Computed values

Experimentally, NaSbSe2 (Fm-3m) has a band gap of 1.3 eV (298 K, approximate). At the G0W0 with spin-orbit coupling level, NaSbSe$_2$ (space group #15) shows a computed VBM–CBM gap of 1.43 eV.
At the DFT (PBE) level, LaScSb (space group I4/mmm) shows a maximum on-site magnetic moment of 0.38 μ_B, a magnetization of 0.00 T, a magnitude of the spin polarisation P at the Fermi energy of 0.0 % and a min(E$_{non}$-FM) − E$_{FM}$ of -2 meV per magnetic atom.
When AgBF4 (Pnma) is measured, the volume is 12.09 Å³/atom (diffraction). At the DFT (PBE) level, AgBF$_4$ (space group #88) shows a V/N of 13.3 A^3/atom.
At the r2SCAN meta-GGA level, ThTi$_2$N$_4$ (space group #19) shows a mass per unit volume of 6.51 g/cm3 and a cohesive energy of 6.65 eV per atom.
According to r2SCAN meta-GGA, TaAs$_2$ (space group #12) has a V/N of 18.1 A^3/atom.
According to r2SCAN+U+rVV10, RaMnO(BO$_3$) (space group #11) (remark: the magnetic order is undecided) has a net magnetization of 0.57 μ_B/atom.
At the HSE06 hybrid DFT level, LiLu2NbO6 (space group Pnnm) shows a computed minimum direct band gap of 4.98 eV and a mass per unit volume of 7.06 g/cm3.
According to r2SCAN+U+rVV10, V$_2$OBr$_4$ (space group #15) has a mass per unit volume of 4.32 g/cm3 and a formation energy ΔE$_{cp}$ relative to the most competing phases of 173 meV atom⁻¹.
At the r2SCAN meta-GGA level, Gd$_2$AgO$_4$ (space group #64) (remark: the crystal is unstable) shows an energy required to liberate one O$_2$ molecule of 0.72 eV per molecule.
At the r2SCAN meta-GGA level, Pb$_5$CuF$_{12}$ (space group #12) shows a computed minimum direct band gap of 2.32 eV.
At the r2SCAN meta-GGA level, ScPt$_4$Al (space group #123) shows a rigidity modulus of 92.7 GPa.
According to r2SCAN+rVV10, 1,3,5-triazine (C$_3$H$_3$N$_3$) (space group #167) has a formation energy per atom of 0.08 eV per atom.
At the r2SCAN meta-GGA level, LaMg$_2$Ag (space group #216) shows a V/N of 24.6 A^3/atom.
According to HSE06 hybrid DFT, RbLuTiO$_4$ (space group #129) has a formation energy per atom of -3.04 eV per atom.
At the r2SCAN+rVV10 level, NiFeSe$_4$ (space group #14) shows a maximum on-site magnetic moment of 1.14 μ_B, a magnetization of 0.00 T and a min(E$_{non}$-FM) − E$_{FM}$ of -74 meV per magnetic atom.
At the r2SCAN+U level, LiNiF$_3$ (space group #148) shows a V/N of 10.2 A^3/atom.
According to r2SCAN meta-GGA, NaLu$_3$CO$_3$ (space group #221) has a computed VBM–CBM gap of 0.00 eV.
At the the free ion's multiplets level, Tl3PrTe4 (space group R-3m) shows a free-ion μ$_{eff}$ of the f ion at 300 K of 3.6 μ_B.
At the HSE06 hybrid DFT level, KAgTe (space group #129) shows a computed VBM–CBM gap of 1.62 eV.
At the DD-r2SCANH with spin-orbit coupling level, CsP$_3$O$_8$ (space group #1) shows a lowest direct band-to-band transition energy minus band gap in DD-r2SCANH of 0.07 eV.
At the r2SCAN meta-GGA level, Eu2GeO4 (space group P21) shows a maximum on-site magnetic moment of 6.74 μ_B, a magnetization of 1.48 T, a magnitude of the spin polarisation P at the Fermi energy of 94 % and a min(E$_{non}$-FM) − E$_{FM}$ of 5 meV per magnetic atom.
According to r2SCAN meta-GGA, BaP$_2$O$_3$N$_2$ (space group #31) has a rigidity modulus of 41 GPa and an elastic modulus (E) of 100 GPa.
According to r2SCAN+U, PbMnO$_3$ (space group #227) has a formation energy per atom of -1.52 eV per atom.
According to r2SCAN meta-GGA, Zr$_2$MnFe$_3$ (space group #166) (without spin polarization) has a computed VBM–CBM gap of 0.00 eV.
According to r2SCAN meta-GGA, KLi$_2$As (space group #59) has a V/N of 23.3 A^3/atom.
When K2PdCl6 (Fm-3m) is measured, the volume is 24.86 Å³/atom (diffraction). At the r2SCAN meta-GGA level, vacancy-ordered double perovskite K2PdCl6 (space group Fm-3m) shows a V/N of 25.8 A^3/atom.
According to r2SCAN meta-GGA, SrW$_2$O$_7$ (space group #139) has a mass per unit volume of 7.48 g/cm3, a formation energy ΔE$_{cp}$ relative to the most competing phases of 151 meV atom⁻¹ and a cohesive energy of 6.27 eV per atom.
At the r2SCAN meta-GGA level, Li$_2$NdTe$_2$ (space group #164) shows a mass per unit volume of 5.14 g/cm3, a formation energy ΔE$_{cp}$ relative to the most competing phases of 9 meV atom⁻¹ and a total density of states (TDOS) at E$_F$ of 0.22 per eV per atom.
According to HSE06 hybrid DFT, Cs2RbTaS4 (space group P21/c, No. 14) has a formation energy per atom of -1.43 eV per atom.
According to r2SCAN meta-GGA, BaRuZnSb$_2$ (space group #129) has a bulk modulus B$_0$ of 54 GPa.
In the lab, CsAgUS3 (Cmcm) shows a volume of 27.21 Å³/atom (153 K, diffraction). At the r2SCAN+rVV10 level, CsAgUS$_3$ (space group #63) shows a V/N of 27.2 A^3/atom.
At the r2SCAN+U level, MnBO3 (space group C2/c) shows a mass per unit volume of 4.14 g/cm3 and a formation energy ΔE$_{cp}$ relative to the most competing phases of 0 meV atom⁻¹.